First-principles data

[HSE06 hybrid DFT] CsSc(SeO4)2 in P-3m1: atomic volume = 19.4 Å³/atom
[r2SCAN+rVV10] LiPt2AlO6 in C2/m: atomic volume = 11.1 Å³/atom
[r2SCAN+rVV10] ilmenite NaBiO3 in R-3: atomic volume = 14.0 Å³/atom; vs lab value: volume 14.30 Å³/atom (diffraction)
[r2SCAN meta-GGA] GdGa2 in P6/mmm: atomic volume = 21.3 Å³/atom; vs lab value: volume 21.30 Å³/atom (diffraction)
[r2SCAN+rVV10] Mg4Os2Be in I4/mmm: atomic volume = 18.5 Å³/atom
[r2SCAN+rVV10] U3BiN in Pm-3m: atomic volume = 22.7 Å³/atom
[r2SCAN+rVV10] MgZn2BeTe4 in Pmn21: atomic volume = 27.8 Å³/atom
[r2SCAN meta-GGA] Th2Rh3Ge5 in Ibam: atomic volume = 18.5 Å³/atom
[GGA-PBE] TiSiSb in P4/nmm: atomic volume = 18.1 Å³/atom
[r2SCAN+rVV10] PbSnO2 in Pmma: atomic volume = 18.7 Å³/atom
[r2SCAN meta-GGA] CuBe2AlSe4 in Pmn21: atomic volume = 19.4 Å³/atom
[r2SCAN+U] Li2VIO7 in P-1: atomic volume = 11.9 Å³/atom
[r2SCAN meta-GGA] alpha-VIr in Cmmm: atomic volume = 13.6 Å³/atom; vs lab value: volume 13.67 Å³/atom (diffraction)
[GGA-PBE] Ca3GdMg4 in Im-3m: atomic volume = 30.2 Å³/atom
[r2SCAN+U] Na2CrCl4 in C2/c: atomic volume = 25.4 Å³/atom; vs lab value: Na2CrCl4 (P21/c): volume 22.69 Å³/atom (diffraction)
[r2SCAN+U] La2MnVO6 in P21/c: atomic volume = 12.5 Å³/atom
[r2SCAN+rVV10] BaMn2OS2 in P4/mmm: atomic volume = 18.9 Å³/atom
[HSE06 hybrid DFT] Sr2ScSbO6 in C2/m: atomic volume = 13.0 Å³/atom
[r2SCAN meta-GGA] MgIrGa in Pnma: atomic volume = 15.7 Å³/atom
[r2SCAN+U+rVV10] CoGa2O4 in Imma: atomic volume = 10.2 Å³/atom
[r2SCAN+rVV10] YCuZnP2 in P3m1: atomic volume = 17.5 Å³/atom
[r2SCAN+D4] SClF in P21: atomic volume = 20.9 Å³/atom
[r2SCAN+rVV10] Cs2CuInCl6 in Cmcm: atomic volume = 26.4 Å³/atom
[r2SCAN+rVV10] Sc2TiO5 in Cc: atomic volume = 11.5 Å³/atom